formula & space group & system & theory & remark & theoretical energy band gap [eV] & experiment \\
\hline
tetragonal AsBaGaRh$_{2}$ & I4mm & under biaxial strain of +0.5% in the (100) plane & optB88-vdW & - & 0.00 & - \\
cubic AlNi & P2$_{1}$3 & - & HSE06 hybrid DFT & - & 0.00 & AlNi (CsCl structure, Pm-3m): band gap 0 eV (metallic, no gap) \\
HgZn3STe3 & R3m & on the lattice of HgCd3STe3 & r2SCAN+rVV10 & - & 0.00 & - \\
tetragonal AgGaNi$_{2}$ & P4/mmm & fixed PdNi$_{2}$Ga cell & HISS & doubtful: it relaxed to a cell whose proportions differ from the given one's by over 8% & 0.00 & - \\
tetragonal Ba$_{2}$STe & P4/mmm & - & GLLB-SC & - & 3.51 & - \\
trigonal Al$_{2}$Ca$_{2}$Se$_{5}$ & P$\bar{3}$m1 & - & evGW@r2SCAN & - & 2.75 & - \\
orthorhombic LiMgO$_{4}$V & Cmcm & pressurized to 5 GPa & DFT (PBEsol) & - & 3.34 & LiMgO4V (Cmcm) at ambient pressure: band gap 3.43 eV (powder, UV-Vis diffuse reflectance) \\
SrCaIn4O8 & F-43m & - & HSE06 hybrid DFT & - & 3.43 & - \\
rhombohedral LaO$_{6}$Sr$_{2}$Ta & R$\bar{3}$ & fixed Ca$_{2}$LaTaO$_{6}$ cell & DFT (PBEsol) & - & 3.88 & - \\
rhombohedral HfO$_{3}$Zn & R3c & - & DFT (PBEsol) & - & 3.53 & - \\
monoclinic Al$_{2}$CoNi & Cm & - & HSEsol & - & 0.00 & - \\
tetragonal Cd$_{2}$NaP$_{2}$Rb & P4mm & fixed RbNaMg$_{2}$P$_{2}$ cell & r2SCAN meta-GGA & - & 0.69 & - \\